First-principles data

[r²SCAN] tetragonal ordered Ge₀.₅Si₀.₅C (P4̄m2, no. 115), +1% biaxial strain in the (001) plane: mean atomic volume = 11 Å³ per atom
[GGA-PBEsol] TiIr2Cu (P4/mmm): mean atomic volume = 14 Å³ per atom
[PET-OMAD-S (machine-learned potential)] rhombohedral Pb₄SnS₅ (R3̄m, no. 166): mean atomic volume = 25 Å³ per atom
[r²SCAN+SOC] tetragonal BeMgGe₂As₄ (I4̄2m, no. 121): mean atomic volume = 22 Å³ per atom
[HSE] trigonal LaAuMgSb₂ (P3m1, no. 156): mean atomic volume = 30 Å³ per atom
[PET-OMAD-S (machine-learned potential)] Ruddlesden-Popper Ba₂ZrO₄ (I4/mmm, no. 139): mean atomic volume = 17 Å³ per atom; vs experiment: volume = 17.16 Å³/atom (diffraction)
[SCAN+rVV10] tetragonal V₃W₅ (P4/mmm, no. 123): mean atomic volume = 15 Å³ per atom
[PET-OMat-S (machine-learned potential)] monoclinic CsPdBr₃ (C2/m, no. 12), +4.5% biaxial strain in the (100) plane: mean atomic volume = 42 Å³ per atom
[r²SCAN+SOC] rhombohedral Ga₅N₂P₂As (R3m, no. 160): mean atomic volume = 17 Å³ per atom
[HSE] ZrPtGeSi (Pmn21): mean atomic volume = 17 Å³ per atom
[HSE] cubic NbIr₃ (Pm3̄m, no. 221), +1% uniaxial strain along [110]: mean atomic volume = 15 Å³ per atom; vs experiment: unstrained NbIr3 (Pm-3m): volume = 14.72 Å³/atom (diffraction)
[r²SCAN+SOC] SnGe2 (P-3m1), +0.5% biaxial strain in the (0001) plane: mean atomic volume = 27 Å³ per atom
[rVV10] rhombohedral Sb (R3̄m, no. 166): mean atomic volume = 33 Å³ per atom; vs experiment: volume = 30.21 Å³/atom (299 K, diffraction)
[HSE] hexagonal CrSnO₂ (P6₃/mmc, no. 194), -0.75% biaxial strain in the (11-20) plane: mean atomic volume = 13 Å³ per atom
[LDA] tetragonal SnTi₂CGe₂ (I4̄m2, no. 119): mean atomic volume = 20 Å³ per atom
[r²SCAN] rhombohedral KSc₂NbO₆ (R3, no. 146): mean atomic volume = 13 Å³ per atom